| compound | symmetry | case | method | remark | mean atomic volume [Å3/atom] | experiment |
|---|---|---|---|---|---|---|
| B1 sodium fluoride | - | - | vdW-DF-cx | - | 13.1 | volume = 12.49 Å³/atom (341 K, diffraction) |
| ScAl2N3 | Immm | - | DFT (PBEsol) | - | 9.4 | - |
| orthorhombic Cu₃Ni₃In₂Sb₂ | #25 | - | DFT-LDA | - | 15.6 | - |
| monoclinic Cd₃Hg₃S₄Se₂ | #8 | uniaxial strain ε = +0.8% along [100] | DFT (PBEsol) | - | 26.3 | - |
| CoNiSe2 | P-3m1 | +1% biaxial strain in the (0001) plane | PET-OMat-S (machine-learned potential) | - | 15.2 | - |
| monoclinic InGaO₃ | #12 | - | DFT-LDA | - | 11.4 | InGaO3 (P63/mmc): volume = 11.42 Å³/atom (diffraction) |
| TeBr2 | P42/mnm | - | r2SCAN+D3(BJ) | - | 42.4 | - |
| monoclinic SrNiMn₂O₆ | #12 | - | PBE+U | - | 11.2 | - |
| cubic yttrium platinum bismuth (YPtBi) | #216 | - | r2SCAN meta-GGA | - | 25.1 | - |
| β-Sn3N4 | P63/m | - | PET-MAD-S 1.6 (machine-learned potential) | - | 16.8 | - |
| tetragonal ordered Mg₀.₂₅Zn₀.₇₅O | #121 | -1.5% (001) biaxial strain | DFT (PBE) | - | 12.2 | - |
| tetragonal Mn₂CoPd | #123 | - | DFT (PBE) | - | 13.5 | - |
| tetragonal ReMn₃Zn₄ | #123 | - | MACE-MPA-0 (machine-learned potential) | - | 13.9 | - |
| monoclinic ordered Ge₀.₅Si₂.₅N₄ | #6 | uniaxial strain ε = -1.6% along [100] | CHGNet 0.3.0 (machine-learned potential) | - | 10.9 | - |
| L12 Pt3Fe | Pm-3m | - | r2SCAN meta-GGA | not the ground state | 14.8 | volume = 14.42 Å³/atom (diffraction) |
| ZrSSe | P3m1 | - | PBE+D3(BJ) | - | 23.5 | - |